DFT results

Task: estimate the r2SCAN+SOC result for Ta5NbC4 [P4/m].
Answer: V/N 12 Å³/atom

Q: What does SevenNet-l3i5 (machine-learned potential) give for triclinic Ag2VAsO6 [P-1]?
A: The V/N is 14 Å³/atom.

Task: estimate the r2SCAN-L result for orthorhombic LiAgS [Cmme].
Answer: V/N 19 Å³/atom

Task: estimate the PET-OMat-S (machine-learned potential) result for tetragonal MgNb2Ni3 [P4/mmm].
Answer: V/N 14 Å³/atom

Task: estimate the DFT-PBEsol result for Cs2NbF4 [I4/mmm].
Answer: V/N 19 Å³/atom

Q: What does DFT-r2SCAN give for TiCu2Al [P4/mmm]?
A: The V/N is 14 Å³/atom.
When TiCu2Al (Fm-3m) is measured, the volume is 13.66 Å³/atom (diffraction).

Task: estimate the DFT-r2SCAN result for orthorhombic MgAlGaO4 [Cmc2_1].
Answer: V/N 9 Å³/atom

Task: estimate the r2SCAN+SOC result for orthorhombic TiTaRe2 [Pmmm].
Answer: V/N 16 Å³/atom

Task: estimate the DFT-HSE06 result for orthorhombic B2PAs [Pmc2_1] (+1.2% (001) biaxial strain).
Answer: V/N 13 Å³/atom

Q: What does WC give for cubic MgScIrGe [F-43m]?
A: The V/N is 16 Å³/atom.

Task: estimate the r2SCAN+D4 result for wurtzite ZnSe [P63mc] (-4.5% biaxial strain in the (10-10) plane).
Answer: V/N 21 Å³/atom
In experiments on unstrained ZnSe (P63mc), the volume is 22.39 Å³/atom (diffraction).

Task: estimate the vdW-DF-cx result for L12 Fe3Ga.
Answer: V/N 12 Å³/atom
Experimentally, Fe3Ga (Pm-3m) has a volume of 12.67 Å³/atom (diffraction).